First-principles data

In experiments on Sb2S3 (Pnma) at ambient pressure, the volume is 24.25 Å³/atom (diffraction). LDA gives Sb₂S₃ (No. 169) (at 2 GPa) a mean atomic volume of 24.9 Å^3/atom.
As measured, unstrained LiCoO2 (R-3m) has a volume of 8.06 Å³/atom (diffraction). revPBE predicts that layered LiCoO2 (R-3m) (+1.5% uniaxial strain along [0001]) has a mean atomic volume of 8.6 Å^3/atom.
Measurements on unstrained CuGaS2 (I-42d) find a volume of 18.75 Å³/atom (diffraction). LDA predicts that CuGaS₂ (No. 166) (+1.5% biaxial strain in the (0001) plane) has a mean atomic volume of 15.3 Å^3/atom.
Experiment gives unstrained ZnS (P63mc) a volume of 19.81 Å³/atom (diffraction). PBE gives ZnS (No. 156) (+2.4% biaxial strain in the (0001) plane) a mean atomic volume of 20.9 Å^3/atom.
SevenNet-0 (machine-learned potential) predicts that HfTi3N4 (P4/mmm) (-0.5% biaxial strain in the (001) plane) has a mean atomic volume of 10.1 Å^3/atom.
Measurements on Zr (Im-3m) find a volume of 23.72 Å³/atom (diffraction). MACE-MPA-0 (machine-learned potential) gives Zr (No. 225) a mean atomic volume of 23.3 Å^3/atom.
PBE+D3(BJ) gives LiInSe₂ (No. 156) a mean atomic volume of 25.5 Å^3/atom.
PW91 predicts that HfPbO₄ (No. 115) has a mean atomic volume of 12.7 Å^3/atom.
PBE+D3 gives Sn₃SiC₄ (No. 215) (+0.8% biaxial strain in the (001) plane) a mean atomic volume of 14.9 Å^3/atom.
PET-OMat-S (machine-learned potential) gives Sn₇Si₅ (No. 156) a mean atomic volume of 29.3 Å^3/atom.
r2SCAN predicts that In₄P₃As (No. 25) has a mean atomic volume of 26.4 Å^3/atom.
PET-OMat-S (machine-learned potential) gives InGaAsP (Pmn21) a mean atomic volume of 25.1 Å^3/atom.